Computed values

crystal, space group, case, theory, volume per atom [Å3/atom], expt.
zirconium(III) nitride (ZrN), P63/mmc, uniaxial strain ε = +1% along [0001], rev-vdW-DF2, 12, unstrained ZrN (Fm-3m): volume = 11.99 Å³/atom (diffraction)
Co3PdGe2Si2, Pm, -, PBEsol, 13, -
Sn2CGe, R3m, -, PBE, 23, -
Fe2Co2N, P4/mmm, at 5 GPa, PBE, 10, -
germanium(II) sulfide (GeS), R3m, -, MACE-MPA-0 (machine-learned potential), 21, GeS (Pnma): volume = 20.48 Å³/atom (diffraction)
GeBiSbSe4, I-4m2, -, LDA, 26, -
Fe2SrP2O8, R-3, -, PBE+U, 12, -
Ta4Ti4CN7, Amm2, -, PBEsol, 10, -
FeRuBi2O6, R3, uniaxial strain ε = +1.2% along [0001], MACE-MPA-0 (machine-learned potential), 13, -
CuPt, P4mm, -, MEAM (force field), 14, -
iron platinum (FePt), R-3m, -, PET-OMat-S (machine-learned potential), 14, FePt (P4/mmm): volume = 13.80 Å³/atom (diffraction)
BST 50/50 (BaSrTi2O6), P4/mmm, -, PBEsol, 12, -